Calculations on AgTlTe in Pnma with hybrid DFT (HSE06) yield a calculated Eg (direct) of 1.223 eV.
With MACE-MPA-0 (machine-learned potential), we obtain for Pt2PdNiSi4 in Pm (+1.5% biaxial strain in the (001) plane, other dimensions held) an energy relative to the unstrained structure of 6.921 meV per atom and a direction-averaged in-plane stress σip (positive for tension) of 4.922 GPa.
Calculations on SbMnSe3 in C2/m with rev-vdW-DF2 yield an average nearest-neighbor distance at the 5-coordinate Sb site of 2.946 angstrom.
With DFT-PBE, we obtain for SiGe in Cm (+1.6% biaxial strain in the (010) plane) an energy relative to the unstrained structure of 5.943 meV per atom and a direction-averaged in-plane stress σip (positive for tension) of 2.646 GPa.
With DFT (r2SCAN), we obtain for GeSiO4 in Pmma a cell parameter a of 5.390 angstrom, a b-axis lattice constant of 5.416 angstrom, a length of lattice vector c of 7.704 angstrom, a calculated density of 2.432 g/cc and a mean NN distance of 1.640 angstrom.
Calculations on AgCuCl2 in P3m1 (+3.6% biaxial strain in the (0001) plane) with AM05 yield an atomic volume of 23.2 Å³ per atom.
Calculations on GaAlB2N4 in P3m1 with DFT-PBEsol yield an atomic volume of 8.4 Å³ per atom.
With SevenNet-l3i5 (machine-learned potential), we obtain for Cr5P4I4 in P3m1 (+2% biaxial strain in the (0001) plane) an atomic volume of 24.6 Å³ per atom.
With PBE+U, we obtain for Tl3BiV2O8 in P-3m1 a calculated band gap on the k-point mesh, which may exceed the true gap (0 if below 0.1 eV) of 2.41 eV.
With PW91, we obtain for MgAgCu in Imma (+2% uniaxial strain along [010], other dimensions held) a near-Fermi-level density of states (DOS, window half-width ≈ 0.2 eV) of 0.378 states/eV per atom.
With hybrid DFT (HSE06), we obtain for ScAlO3 in R32 (+1.5% biaxial strain in the (10-10) plane) (remark: doubtful: the step to a band edge, which was taken from another method's bands, may not hold here) a calculated Eg (direct) of 6.383 eV.
Calculations on AgCu2Ge in Pm with SevenNet-l3i5 (machine-learned potential) yield a ΔHf of 0.07 eV per atom.
With DFT-PBE, we obtain for CdPbSSe in P3m1 a ΔHf of -0.50 eV per atom.
With DFT (r2SCAN), we obtain for ordered Na0.5Li0.5AuGe in Imm2 (+2.4% biaxial strain in the (100) plane) a cell parameter a of 4.205 angstrom, a b-axis lattice constant of 7.098 angstrom, a length of lattice vector c of 7.778 angstrom, a calculated density of 8.142 g/cc, a mean NN distance of 2.692 angstrom and a shortest Li nearest-neighbour distance of 2.972 angstrom.
With DFT-PBEsol, we obtain for PtNiAl2 in Pmn21 a near-Fermi-level density of states (DOS, window half-width ≈ 0.2 eV) of 0.351 states/eV per atom.
Experimentally, Ni2P2O7 (P21/c) has a = 4.475, c = 5.212 Å (diffraction, on the paper's own axes). Experimentally, unstrained Ni2P2O7 (β, C2/m) has a density of 4.1698 g/cm³ (single crystal, 853 K, X-ray density, high-temperature Weissenberg X-ray). With DFT-PBEsol, we obtain for σ-nickel pyrophosphate in P21/c (-2% biaxial strain in the (001) plane) (remark: not the ground state) a cell parameter a of 4.361 angstrom, a b-axis lattice constant of 9.624 angstrom, a length of lattice vector c of 5.292 angstrom, a calculated density of 4.391 g/cc, a mean NN distance of 1.614 angstrom and a shortest O nearest-neighbour distance of 1.530 angstrom.
With DFT (r2SCAN), we obtain for SrCo2P2O8 in P-1 a magnetic moment of 0.23 μ_B/atom.
With DFT-PBEsol, we obtain for ZrTa3Si4 in Cmc21 a ΔHf of -0.60 eV per atom.
With PBE+D3(BJ), we obtain for ordered AlTe0.25Se0.5S0.25 in P3m1 (+1.5% biaxial strain in the (0001) plane, other dimensions held) an energy relative to the unstrained structure of 3.720 meV per atom and a direction-averaged in-plane stress σip (positive for tension) of 1.601 GPa.
In the lab, unstrained InP (F-43m) shows a volume of 25.41 Å³/atom (diffraction). With r²SCAN+D4, we obtain for wurtzite indium phosphide (+1% uniaxial strain along [0001]) an atomic volume of 25.6 Å³ per atom.
Calculations on ordered Sc0.6Al0.4N in R-3m (+3% shear strain between [1-100] and [0001]) with DFT-PBEsol yield a mean NN distance of 2.104 angstrom, a shortest Al nearest-neighbour distance of 2.056 angstrom and a distance from Al to its farthest first-shell neighbor of 2.117 angstrom.
With HSEsol, we obtain for In3V3N8 in P-6 a calculated bandgap of 0.92 eV.
Calculations on PdAu in I4/mmm with SCAN (remark: doubtful: it includes the strain energy of another functional's geometry) yield a ΔHf of -0.08 eV per atom.
With PET-OMat-S (machine-learned potential), we obtain for Re2NiSn in Ama2 a shear modulus (VRH average) of 38.06 GPa and a Young's modulus E in the Hill approximation of 107.6 GPa.
With DFT (r2SCAN), we obtain for SnSi11 in C222 (at 3 GPa) an atomic volume of 15.9 Å³ per atom.
With vdW-DF2, we obtain for Zr2CN in R-3m a near-Fermi-level density of states (DOS, window half-width ≈ 0.2 eV) of 0.285 states/eV per atom and a Fermi-surface average of vF of 7.424 10⁵ m/s.
With DFT-PBE, we obtain for NbZrCrN3 in I4mm (+1% biaxial strain in the (001) plane, other dimensions held) a mean NN distance of 2.094 angstrom, a shortest Zr nearest-neighbour distance of 2.123 angstrom and a distance from Zr to its farthest first-shell neighbor of 2.327 angstrom.
Calculations on Cs2CuCr3F12 in R-3m with PBE+U yield a ΔHf of -2.90 eV per atom.
Calculations on ordered Sc0.75In0.25N in Pm-3m with hybrid DFT (HSE06) yield a calculated Eg (direct) of 1.756 eV.
In experiments on unstrained BiFeO3 (perovskite, R3c), the ordered moment is 3.7 μB (for Fe, neutron diffraction). Calculations on BiFeO3 (bismuth ferrite) in R3c (-1.5% biaxial strain in the (0001) plane) with HSEsol (remark: not the ground state) yield a largest atomic spin magnetic moment of 3.984 Bohr magnetons.
With PET-OMAD-S (machine-learned potential), we obtain for WTaCSi in R3m (remark: without LO-TO splitting) a maximum zone-center phonon frequency (no LO-TO splitting) of 687 cm⁻¹.
With LAK, we obtain for CdFe2O4 spinel ferrite (remark: not the ground state) a magnetic moment of 1.43 μ_B/atom.